Calculated properties

We ran HSE on rubidium tetrafluoroborate (I41/amd) and found that its calculated band gap is 10.2 eV. We ran a learned potential, which relaxed it where DFT didn't on F2 O1 P1 (P-1) and found that its V (MLIP-relaxed) is 15.35 Å³ per atom, its MLIP formation energy of the MLIP-relaxed structure is -2.475 eV per atom and its MLIP hull distance at the MLIP-optimized geometry is 36 meV per atom. We ran r2SCAN+rVV10 on manganese selenite (Pnma) and found that its calculated density is 4.99 g/cc, its energy relative to competing phases is 109 meV per atom and its cohesive energy is 4.33 eV per atom. We ran HSEsol on P2 S1 Si2 (Cmc21) and found that its heat of formation is -0.3 eV per atom. When LiCa2Zn (Fm-3m) is calculated with DFT-LDA, the atomic volume is 24 Å³ per atom. When intermetallic LaPtZn2 (Pnma) (non-spin-polarized) is calculated with r²SCAN, the calculated density is 9.66 g/cc, the cohesive energy is 3.87 eV per atom and the DOS at the Fermi level is 0.428 per eV per atom. When the lutetium nickel cobalt oxide Lu2NiCoO6 (P21/c) is calculated with r2SCAN+U, the heat of formation is -2.5 eV per atom. We ran r2SCAN+U on KMnVO4 (Pc) and found that its heat of formation is -2.3 eV per atom. When AuCl2 (P-1) is calculated with r2SCAN+D4, the calculated density is 5.84 g/cc and the energy relative to competing phases is -15 meV per atom. Experiment gives AuCl2 (phase not stated) a density of 5.1 g/cm³ (288 to 298 K). We ran r2SCAN+U on the copper iron fluoride CuFeF5 (C2) and found that its calculated density is 4.30 g/cc and its energy relative to competing phases is 58 meV per atom. We ran r²SCAN on the scandium rhodium silicide Sc5Rh6Si6 (Im-3m) and found that its atomic volume is 16 Å³ per atom. When double perovskite Cs2AgInBr6 (Fm-3m) is calculated with HSE, the calculated band gap is 1.3 eV. As measured, it has an optical gap of 2.36 eV (powder, diffuse reflectance).